Compound, Space group, Case, Functional, Result, experiment
Hf10Ge6N, P-31m, spin-restricted, r2SCAN meta-GGA, ρ_calc 11.34 g/cm3; E_coh per atom 5.72 eV per atom; DOS at the Fermi level 0.592 per eV per atom, -
Hf2SrN3, P-3m1, -, r²SCAN+rVV10, net magnetic moment μ 0.00 Bohr magnetons per atom, -
Mn2Co4AlAs, I41/amd, -, r2SCAN meta-GGA, ρ_calc 8.07 g/cm3; formation energy ΔEcp relative to the most competing phases -13 meV per atom; E_coh per atom 4.31 eV per atom; DOS at the Fermi level 0.29 per eV per atom, -
Hg4Ti3B4, P-3m1, (0001)-oriented surface, r2SCAN meta-GGA, surface formation energy 0.36 J/m2, -
NbGaGe, Fdd2, (110) surface, r2SCAN meta-GGA, "r2SCAN E_ads(H2, molecular) -0.45 eV", -
SbP, P2/m, -, r²SCAN+rVV10, bulk modulus 30 GPa, -
ordered CdTe0.5S0.5, P3m1, -, r2SCAN meta-GGA, electronic part of the relative permittivity at the r²SCAN level 6.68, -
Ga3CdY2Ge, P-3m1, (01-15)-oriented surface, RPBE, O adsorption energy (RPBE) -1.84 eV, -
Pb3Se2S, Cmcm, -, r²SCAN+rVV10, volume 27.5 Å³ per atom, -
Sn2ZrNa2O7, P-1, -, HSE06 hybrid DFT, calculated min. direct gap 4.64 eV, -
Pd2Pt4Au3, C2/m, -, r2SCAN meta-GGA, formation energy per atom -0.03 eV per atom, -
PbAl3CdAs5, P1, -, r2SCAN meta-GGA, calculated min. direct gap 0.84 eV, -
Ta2Ba2O7, Cmcm, -, r²SCAN+rVV10, volume 14.6 Å³ per atom, -
Ga2MgN2, P6_3/mmc, -, HSE06 hybrid DFT, calculated min. direct gap 2.78 eV, -
InZn8LiSe7S3, P2/m, (001)-oriented surface, r²SCAN+rVV10, VBM depth below vacuum (semi-local functional) 6.53 eV; electron affinity (semilocal DFT) 4.69 eV, -
Lu5Si5O17, P1, -, r2SCAN meta-GGA, volume 12.8 Å³ per atom, -
BaAl2O4, P212121, -, r2SCAN meta-GGA, formation energy per atom -3.33 eV per atom, "BaAl2O4 (P63): formation enthalpy = -2324 kJ/mol (298 K, Kubaschewski's thermochemical tables)"
NiFe3Zr2, P6_3/mmc, (21-30)-oriented surface, r2SCAN meta-GGA, surface formation energy 2.31 J/m2, -
InAu4Pd5, Cmmm, -, r2SCAN meta-GGA, volume 16.4 Å³ per atom, -
Ni2MgGe, Pnma, "(110)-oriented surface, spin-restricted", r2SCAN meta-GGA, surface formation energy 1.38 J/m2, -
MoTaTe2S2, P-3m1, -, r²SCAN+rVV10, formation energy per atom -0.73 eV per atom, -
MgTe, P-3m1, -, r2SCAN meta-GGA, electronic part of the relative permittivity at the r²SCAN level 5.03, -
Ru7Ta16, I4/mmm, -, r2SCAN meta-GGA, net magnetic moment μ 0.00 Bohr magnetons per atom, -
Cu2Ac4Te3, C2/m, -, r2SCAN meta-GGA, formation energy per atom -1.23 eV per atom, -